| formula | symmetry | system | functional | remark | result | measured |
|---|---|---|---|---|---|---|
| ScIrFeB₂ | I4̄m2, tetragonal | - | r2SCAN meta-GGA | - | net magnetic moment μ 0.5 Bohr magnetons per atom | - |
| Ca₂HfSnPN₃ | Pm, monoclinic | - | MACE-MPA-0 (machine-learned potential) | - | Voigt–Reuss–Hill shear modulus 52.00 GPa; Young's modulus (Voigt–Reuss–Hill average) 131.4 GPa; Poisson's ratio (Hill) 0.263; polycrystalline longitudinal sound velocity 5.194 km s⁻¹; v_t (polycrystal) 2.945 km s⁻¹; θ_D from the mean sound velocity 390.2 K | - |
| BaTaNO2 | P4/mmm | - | SevenNet-l3i5 (machine-learned potential) | - | Voigt–Reuss–Hill shear modulus 113.7 GPa; Young's modulus (Voigt–Reuss–Hill average) 281.1 GPa; elastic constant C11 330.9 GPa; elastic constant C12 100.8 GPa; elastic constant C13 89.77 GPa; elastic constant C33 379.2 GPa | - |
| ordered Mg₀.₂₅Cd₀.₅Zn₀.₂₅Te | P4̄2m, tetragonal | - | GAM | - | ΔH_f -0.4 eV per atom | - |
| B11 TiAu | - | -1.5% (110) biaxial strain | DFT (PBEsol) | - | density of states N(E) averaged over approximately E_F ± 0.2 eV 0.508 states/eV per atom; mean magnitude of the group velocity on the Fermi surface 4.038 10⁵ m/s; strain energy 8.439 meV/atom; mean biaxial stress (tension positive) -5.491 GPa | - |
| LaInCaTe₃ | Cmcm, orthorhombic | - | BEEF-vdW | - | calculated direct gap E_g,dir 1.426 eV | - |
| C₇H₅NS₅ | P1̄, triclinic | - | HSE06+D3(BJ) | doubtful: the cells may differ in a second way, such as a distortion that only some of them made, so their differences needn't come from the stated change | calculated electronic band gap 1.7 eV | - |
| Zr3Ir2Cu | P4/mmm | - | HSE06 hybrid DFT | - | calculated electronic band gap 0.0 eV | - |
| Fe₃Zn | R3̄m, rhombohedral | AFM, alternating (112̄0) planes | r2SCAN meta-GGA | - | V/N 12 Å^3/atom | - |
| Cd₄SnSe₂Te₃ | Imm2, orthorhombic | - | r2SCAN meta-GGA | - | density of states N(E) averaged over approximately E_F ± 0.2 eV 0.157 states/eV per atom | - |
| BiNi₂GaO₆ | R3, rhombohedral | -3.6% (112̄0) biaxial strain | r2SCAN meta-GGA | - | net magnetic moment μ 0.2 Bohr magnetons per atom | - |
| Rb2Al2Se3S | P1 | at 1 GPa | HSE06 hybrid DFT | - | calculated electronic band gap 3.9 eV | - |
| Ir₃CuN | Pm3̄m, cubic | - | HSE06 hybrid DFT | - | V/N 13 Å^3/atom | - |
| ordered Mg₀.₅Hg₀.₅S₀.₂₅Se₀.₇₅ | P3m1, trigonal | - | r2SCAN meta-GGA | - | min. optical phonon freq. at Γ (imag. as negative) 20.97 1/cm | - |
| F | Cmce, orthorhombic | at a pressure of 2 GPa | r2SCAN+D3(BJ) | - | calculated electronic band gap 3.8 eV | - |
| MgSiO3 | P21/c | +3% biaxial strain in the (100) plane | DFT (PBEsol) | - | V/N 11 Å^3/atom | unstrained MgSiO3 (Pbca): volume = 10.40 Å³/atom (diffraction) |
| ScTiHf₂Pd₁₂ | I4/mmm, tetragonal | -1% [100] uniaxial strain | r2SCAN meta-GGA | - | c-axis lattice parameter 15.89 Å; density 11.62 g/cc; average nearest-neighbor distance 2.758 Å; shortest bond length from Hf to its first coordination sphere 2.771 Å; maximum first-shell Hf–neighbour separation r_max 2.817 Å; average Poisson strain 0.286 % | - |
| Ba₂SrScO₆ | Fm3̄m, cubic | - | r2SCAN meta-GGA | - | V/N 17 Å^3/atom | - |
| BeZnSeTe | Pmm2, orthorhombic | -2% (010) biaxial strain | DFT (PBEsol) | - | strain energy 7.118 meV/atom; mean biaxial stress (tension positive) -2.608 GPa | - |
| SrCr₄Se₈ | R3̄m, rhombohedral | AFM, alternating (101̄0) planes | HSE06 hybrid DFT | - | calculated electronic band gap 0.0 eV | - |
| Mg₂GeS₄ | Fd3̄m, cubic | - | DFT (PBEsol) | doubtful: the gap is so narrow that the bands may be inverted | hole effective mass m_h* harmonically averaged over directions 0.225 m_0 | - |
| Ag2CdGeTe3S | Cm | Cm order with 67% unlike pairs | DFT-LDA | - | calculated electronic band gap 0.0 eV | - |
| C₁₀H₁₀Br₄N₂Pt | C2/m, monoclinic | shear strain of +1.5% between the [001] and [010] directions | r2SCAN+D3(BJ) | - | average electron effective mass 2.99 m_0 | - |
| Pt₂Co₃ | P3̄m1, trigonal | - | DFT (PBEsol) | - | V/N 14 Å^3/atom | - |